We ran PBEsol on PrSeF [P4/nmm] and found that its magnetization M is 0.67 Bohr magnetons per atom.
When ZrIrCoAl [F-43m] is calculated with MN12-SX, the magnetization M is 0.25 Bohr magnetons per atom.
When L10 PdMn [P4/mmm] is calculated with HISS (remark: not the ground state), the magnetization M is 2.44 Bohr magnetons per atom.
Experiment gives Co0.6Ni0.4 (alloy, Fm-3m) a saturation moment per atom of 1.33 μB. When Co<sub>3</sub>Ni<sub>2</sub> [R-3m] is calculated with r²SCAN, the magnetization M is 1.38 Bohr magnetons per atom.
We ran MVS on CuNiCo [P3m1] and found that its magnetization M is 0.87 Bohr magnetons per atom.
We ran r²SCAN on AlCuF<sub>5</sub> [Immm] and found that its magnetization M is 0.14 Bohr magnetons per atom.
When Mn2SnSi [Cmmm] is calculated with PBEsol, the magnetization M is 0.53 Bohr magnetons per atom.
When FeCo4Al3 [P4/mmm] is calculated with PBEsol+SOC, the magnetization M is 0.64 Bohr magnetons per atom.
Experimentally, unstrained GaCo2Fe (Fm-3m) has a net moment of 1.26 μB/atom. When Heusler GaCo<sub>2</sub>Fe (uniaxial strain ∥ [111]: +1.5%, transverse dimensions constant) is calculated with PBEsol, the magnetization M is 1.25 Bohr magnetons per atom.
When OsCsF<sub>6</sub> [R-3] is calculated with r²SCAN, the magnetization M is 0.38 Bohr magnetons per atom.
We ran PBEsol on Y2MoNbSi2 [P-4m2] (remark: doubtful: two programs disagree under PBEsol) and found that its magnetization M is 0.12 Bohr magnetons per atom.
We ran LDA on Al<sub>2</sub>NiCo [P4/mmm] and found that its magnetization M is 0.03 Bohr magnetons per atom.
When Mn7S3Te4 [Imm2] (on the lattice of Zn7S3Te4) is calculated with r²SCAN, the magnetization M is 2.49 Bohr magnetons per atom.
When RhV [Pm-3m] is calculated with WC, the magnetization M is 0.82 Bohr magnetons per atom.
We ran BEEF-vdW on MnZnSn2O6 [R3] and found that its magnetization M is 0.50 Bohr magnetons per atom.
We ran r2SCAN+SOC on Bi<sub>2</sub>CeLi<sub>3</sub> [P-3m1] and found that its magnetization M is 0.17 Bohr magnetons per atom.
When MnS2 [R-3m] is calculated with r²SCAN, the magnetization M is 1.00 Bohr magnetons per atom.
We ran DSH on CuFeC<sub>5</sub>N<sub>6</sub>O [I4mm] and found that its magnetization M is 0.07 Bohr magnetons per atom.
When MnPbBr<sub>2</sub>I<sub>2</sub> [C2/m] is calculated with rVV10, the magnetization M is 0.83 Bohr magnetons per atom.
When PbFe<sub>2</sub>Sr<sub>3</sub>O<sub>9</sub> [P-3m1] is calculated with PBEsol+SOC, the magnetization M is 0.49 Bohr magnetons per atom.
We ran r2SCAN+rVV10 on NiFe<sub>2</sub>B<sub>2</sub> [P2/m] and found that its magnetization M is 1.00 Bohr magnetons per atom.
We ran PBEsol on MnCo2Pd [P4mm] and found that its magnetization M is 1.82 Bohr magnetons per atom.
We ran PBEsol on FeCaOTe [P2<sub>1</sub>/m] and found that its magnetization M is 0.00 Bohr magnetons per atom.
We ran rVV10 on HfVS2Te2 [P-6m2] (on the lattice of HfMoS2Te2) and found that its magnetization M is 0.15 Bohr magnetons per atom.